Simulation summary

Be8HfTa3 (Fmmm) by hybrid DFT (HSE06) => energy of formation -0.24 eV/atom
BaZrO3 (I4/mcm), under +6.75% shear between [110] and [001] by DD-PBE0 => calculated band gap 4.74 eV; vs expt.: unstrained BaZrO3 (Pm-3m): band gap = 5.02 eV (powder, diffuse reflectance)
Ti4TaCu5 (P4/mmm) by PET-OMat-S (machine-learned potential) (remark: without LO-TO splitting) => top optical phonon 222 cm-1
NaAgGa2Se4 (I-42m) by DFT (PBEsol) (remark: doubtful) => hole mass (harmonic mean over directions) 0.745 m_e
In4AlP3Sb2 (Imm2), at 8 GPa by hybrid DFT (HSE06) => longest distance from P to its first shell of neighbours 2.504 Å, change in volume -9.961 %
Ru2AgCu5 (P3m1), +1.5% uniaxial strain along [0001] by DFT (PBEsol) => density of states within about 0.2 eV of the Fermi level 0.804 states/eV per atom, energy relative to the unstrained cell 1.974 meV/atom, uniaxial stress, positive in tension 3.473 GPa
Ag5NO4Se (P4/nmm) by MACE-MPA-0 (machine-learned potential) => energy of formation -0.13 eV/atom
YGe (P63/mmc), NiAs-type input structure by SCAN => calculated band gap 0.00 eV; vs expt.: YGe (Cmcm): band gap = 0 eV (metallic, no gap)
CsKCa2As2 (P4mm) by DFT (PBEsol) => transverse speed of sound in a polycrystal 1.676 km/s, elastic Debye temperature 171.9 K
VAg2 (Immm) by DFT-LDA (remark: not the ground state; doubtful) => density of states within about 0.2 eV of the Fermi level 1.153 states/eV per atom, mean Fermi velocity 1.976 10⁵ m/s
TaRu4Au (F-43m), in the unit cell of TaFe4Au by MACE-MPA-0 (machine-learned potential) => shear modulus (Hill average) 143.1 GPa, Young's modulus (Hill average) 398.9 GPa, elastic constant C11 806.3 GPa, elastic constant C12 539.4 GPa, elastic constant C44 149.9 GPa, Poisson's ratio (Hill average) 0.394
TiVNiSi3 (Amm2) by DFT (r2SCAN) => density 5.216 g/cm³, mean distance to the nearest neighbour 2.493 Å, lattice constant a 3.393 Å, lattice constant b 3.640 Å, lattice constant c 12.46 Å, mean distance from the V site to its 12 nearest neighbours 2.608 Å